Calculated properties

Q: What does MACE-MPA-0 (machine-learned potential) give for Ni3Pt [P-6m2, hexagonal]?
A: The formation energy is 0.05 eV/atom.

Task: estimate the GGA-PBEsol result for WMo2N3 [P-3m1, trigonal] (-2% [1-100] uniaxial strain).
Answer: mean transverse normal strain 0.497 %

Task: estimate the r²SCAN result for LaLu5Al2O12 [Cm].
Answer: formation energy -3.72 eV/atom

Q: What does PET-OMAD-S (machine-learned potential) give for PtNiGeSi [P21/m, monoclinic] (-2.25% biaxial strain in (100), no Poisson relaxation)?
A: The elastic strain energy is 16.98 meV per atom and the mean in-plane normal stress in the tension-positive convention is -9.145 GPa.

Q: What does PBEsol+U give for Li2MnF5 [C2/c, monoclinic] (+2% [010] uniaxial strain) (remark: not the ground state)?
A: The magnetic moment per atom is 0.50 μ_B/atom.

Task: estimate the DFT-LDA result for perovskite MgGeO3 [Pnma] (remark: doubtful: it includes the strain energy of another functional's geometry).
Answer: formation energy -2.43 eV/atom
Measurements on MgGeO3 (phase not stated) find a formation enthalpy of -1208.3 kJ/mol, or -2.5046 eV/atom (298 K).

Q: What does GGA-PBE give for In4GaAlN6 [Cm, monoclinic] (-1% [001] uniaxial strain)?
A: The computed minimum direct energy gap is 0.459 eV.

Task: estimate the CHGNet 0.3.0 (machine-learned potential) result for pyrochlore La2Ti2O7 [Fd-3m] (+1.5% uniaxial strain along [110], other dimensions held).
Answer: elastic strain energy 2.338 meV per atom and longitudinal stress in uniaxial tension (+) or compression (−) 3.557 GPa

Q: What does GGA-PBE give for CuMgS2 [P-4m2, tetragonal]?
A: The V/N is 20.6 A^3/atom.

Q: What does GGA-PBE give for zinc-blende InAs [F-43m]?
A: The bulk elastic modulus is 48 GPa.
In experiments on InAs (F-43m), the bulk modulus is 60 GPa (zincblende).

Task: estimate the GFN1-xTB (tight binding) result for rock-salt InP [Fm-3m].
Answer: V/N 20.1 A^3/atom
Experiment gives InP (F-43m) a volume of 25.27 Å³/atom (diffraction).

Q: What does DFT-LDA give for Cd5MnSe2Te4 [Cm, monoclinic]?
A: The magnetic moment per atom is 0.42 μ_B/atom.

Q: What does MACE-MPA-0 (machine-learned potential) give for ZrC [P63mc, hexagonal]?
A: The V/N is 16.0 A^3/atom.
In experiments on ZrC (Fm-3m), the volume is 12.98 Å³/atom (298 K, diffraction).

Q: What does PET-MAD-S 1.6 (machine-learned potential) give for cubic perovskite KSnI3 (pressure: 2 GPa)?
A: The V/N is 42.8 A^3/atom.

Task: estimate the GGA-PBEsol result for a 2D sheet of TaAsCl (+3.2% uniaxial strain along the shortest lattice vector, other dimensions fixed).
Answer: lowest optical phonon frequency at Γ (imaginary shown as negative) 88.44 1/cm

Q: What does GGA-PBE give for Ge7Sn [Amm2, orthorhombic]?
A: The V/N is 25.6 A^3/atom.

Q: What does GGA-PBE give for In3AlAs4 [Cm, monoclinic] (Cm-ordered, unlike-pair fraction 46%)?
A: The total energy minus that of the Cm configuration in which 42% of pairs are unlike is -3.424 meV per atom.

Q: What does GW (G₀W₀@PBEsol) give for cubic BaTiO3 [Pm-3m, cubic]?
A: The computed band gap is 3.08 eV.
Experiment gives it a band gap of 3.41 eV (thermal gap from high-temperature equilibrium conductivity (above 600 C), conductivity minimum vs PO2).

Q: What does GGA-PBE give for TiMn2 [P63/mmc] (+2.4% biaxial strain in the (0001) plane, other dimensions held)?
A: The average nearest-neighbor distance is 2.511 Å, the shortest bond length from Mn to its first coordination sphere is 2.345 Å and the maximum first-shell Mn–neighbour separation r_max is 2.505 Å.

Q: What does rev-vdW-DF2 give for WMoTe4 [P-6m2]?
A: The computed minimum direct energy gap is 0.895 eV.

Task: estimate the r²SCAN result for alpha-NiS [P63/mmc, hexagonal] (under biaxial strain of +2.4% in the (11-20) plane) (remark: doubtful).
Answer: average electron speed at the Fermi level 3.434 10⁵ m/s

Task: estimate the PET-OMat-S (machine-learned potential) result for In2AlSbAs2 [Imm2, orthorhombic] (keeping the In2GaSbAs2 lattice).
Answer: lowest optical phonon frequency at Γ (imaginary shown as negative) 53.36 1/cm

Q: What does r²SCAN give for Ba2SrTi3O9 [Cmmm, orthorhombic] (-3.6% [010] uniaxial strain)?
A: The computed minimum direct energy gap is 2.154 eV.

Task: estimate the GGA-PBEsol result for Ta4MoC5 [R-3m, rhombohedral] (under biaxial strain of +1.5% in the (10-10) plane).
Answer: out-of-plane strain ε⊥ for the (10-10) orientation -1.034 %